Calculated properties

Ga9Al7O24 (space group Pm); r²SCAN; E_f -2.6 eV per atom
CaHf7C4N4 (space group R3m), (01-12) surface; LDA; surface energy γ 1.7 J/m^2
η-Zn2Mg (space group P6_3/mmc); PBEsol; E_f -0.1 eV per atom; vs measured: formation enthalpy -32.7 kJ/mol (298 K, tin solution calorimetry)
(100)-oriented orthorhombic Rh2Er5Te2 surface (space group Cmce); r²SCAN+rVV10; surface energy γ 0.6 J/m^2
Ni11Mn2O13 (space group P-1); r²SCAN+U; magnetization M 0.0 Bohr magnetons per atom
cubic IrAsTe (space group P2_13); r²SCAN; r2SCAN high-frequency relative permittivity 16.90
B27 TiSi; r²SCAN; magnetization M 0.0 Bohr magnetons per atom
half-Heusler ScAuSn (space group F-43m); r²SCAN; magnetization M 0.0 Bohr magnetons per atom
orthorhombic NiNdSi2 (space group Cmcm); r²SCAN (remark: 4f levels left out); calculated energy gap 0.0 eV
NiCo2MnNb2O9 (space group P-3); r²SCAN+rVV10; volumetric mass density 5.79 g cm⁻³; energy above the convex hull of competing phases 56 meV per atom; cohesive energy Ec 5.95 eV per atom
tetragonal Ba3SiO5 (space group I4/mcm); HSE06; calculated energy gap 5.0 eV
monoclinic Hf3Sc4S12 (space group C2/m); r²SCAN+rVV10; B0 42 GPa